MnHfF6 in P-1 was studied in PBEsol (remark: doubtful), where its electron band mass equals 2.09 m_0.
Within HSE06, orthorhombic platinum monosilicide (biaxial ε∥ = +3%, (100) plane) (remark: without LO-TO splitting) is found to have a highest Γ-point phonon frequency of 399 cm^-1.
GaAl3N4 in R3m was studied in PBEsol on HSE06 bands + SOC, where its directionally averaged electron mobility at 300 K equals 523.5 cm²/Vs, its ab-plane electron mobility μe at T = 300 K equals 521.3 cm²/Vs, its mobility of electrons parallel to the c axis at T = 300 K equals 528.0 cm²/Vs, its average electron mobility in the strained plane at 300 K equals 521.3 cm²/Vs, its μe at 300 K (⊥ strained plane) equals 528.0 cm²/Vs and its hole mobility μh at 300 K (averaged over directions) equals 29.57 cm²/Vs. In the lab, Al0.75Ga0.25N (alloy, P63mc) shows an electron mobility of 26 cm²/(V s) (film, doped, 5.6e+18 carriers per cm³, 295 K, Hall mobility, Hall effect) and an electron mobility of 24 cm²/(V s) (film, 7.3e+18 carriers per cm³, n-type, Si-doped).
Within PBEsol, Ti₂Rh in I4/mmm (uniaxial [001] strain of -2%) is found to have a D(E) averaged from about 0.2 eV below to about 0.2 eV above EF of 0.503 states/eV per atom, a mean Fermi speed of 3.925 10⁵ m/s, an E_strain of 3.597 meV atom⁻¹ and a tension-positive uniaxial stress of -3.853 GPa.
Pd₃InSnBi in R3 was studied in HSE06, where its formation energy per atom equals -0.46 eV atom⁻¹.
Within PBEsol+SOC, CoNi₃ in I4/mmm is found to have a calculated bandgap energy of 0.00 eV.
Within PBEsol, WGeSi in P-62m (remark: without LO-TO splitting) is found to have a highest Γ-point phonon frequency of 400 cm^-1.
Within HSE03+SOC, Ta₄CoSi in I422 (uniaxial [110] strain of -0.8%) is found to have a calculated bandgap energy of 0.00 eV.
Within r²SCAN+D3(BJ)-ATM, CSbO₃ in R-3m (remark: without LO-TO splitting) is found to have a highest Γ-point phonon frequency of 1506 cm^-1.
Within PET-OMat-S (machine-learned potential), LaCo₂GeSi in I4mm is found to have a polycrystalline shear modulus in the Voigt-Reuss-Hill approximation of 62.02 GPa, a Hill Young's modulus EH of 156.0 GPa, a c11 of 196.2 GPa, a c12 of 64.58 GPa, a c13 of 83.39 GPa and a c33 of 125.5 GPa.
ZrSn2S4Se2 in Cm (-0.75% biaxial strain in the (010) plane) was studied in PET-OMat-S+D3(BJ) (machine-learned potential), where its minimum optical phonon frequency ω_min at the Γ point (imaginary modes negative) equals 41.28 cm^-1.
Within r²SCAN+rVV10, Ni₂SnSb in P-6m2 is found to have a formation energy per atom of -0.28 eV atom⁻¹.
YAl₃N₄ in I-42m (in the unit cell of YGa₃N₄) was studied in PBEsol, where its minimum optical phonon frequency ω_min at the Γ point (imaginary modes negative) equals 227.3 cm^-1, its average electronic part of the relative permittivity equals 5.747, its zero-frequency electronic refractive index (directional average) equals 2.397 and its refractive index difference ne − no equals 0.012.
Within LDA, ordered PbSe₀.₈Te₀.₂ in C2/m (+1.5% uniaxial deformation along [001], cell otherwise fixed) (remark: doubtful: the gap is so narrow that the bands may be crossed or inverted) is found to have a calculated bandgap energy of 0.09 eV.
epsilon-Ag3Sn in Pmmn (-2% biaxial strain in the (001) plane) was studied in r2SCAN, where its longest Ag bond length in the first coordination shell equals 3.114 angstrom and its ε⊥ (normal to the (001) plane) equals 2.699 %.
Within HSE06, Nb₂PdSi₂ in Immm is found to have a D(E) averaged from about 0.2 eV below to about 0.2 eV above EF of 0.229 states/eV per atom, a polycrystalline shear modulus in the Voigt-Reuss-Hill approximation of 112.9 GPa, a Hill Young's modulus EH of 287.6 GPa, a Poisson's ratio νH in the Hill approximation of 0.274, a vL (polycrystal) of 6.871 km/s and a transverse sound velocity vt of the polycrystalline aggregate of 3.834 km/s.
Cd₂Zn₃STe₄ in R3m was studied in HISS, where its volume equals 29.0 Å^3/atom.
Within PBEsol, Ga2Al2N3As in P3m1 (+3% biaxial strain in the (0001) plane) is found to have a D(E) averaged from about 0.2 eV below to about 0.2 eV above EF of 0.103 states/eV per atom, an E_strain of 15.95 meV atom⁻¹ and an average in-plane stress (tensile positive) of 5.968 GPa.
CoPtNi in Imm2 was studied in PET-OMat-S (machine-learned potential), where its volume equals 12.6 Å^3/atom.
Within r²SCAN+D3(BJ), V₂PtS₄Se₂ in C2/m is found to have a formation energy per atom of -0.83 eV atom⁻¹.
NaGeNO in Pmmn was studied in HSE06, where its volume equals 10.2 Å^3/atom.
Cd₂ZrO₄ in Pbam (in the unit cell of Ca₂ZrO₄) was studied in r2SCAN, where its calculated bandgap energy equals 1.94 eV.
Within rVV10, niobium oxydiiodide in C2 is found to have a maximum zone-centre phonon frequency ω_max of the modelled cell of 384.8 cm^-1.
Within PBEsol, CuAl5 in C2/m is found to have a bulk modulus of 95 GPa.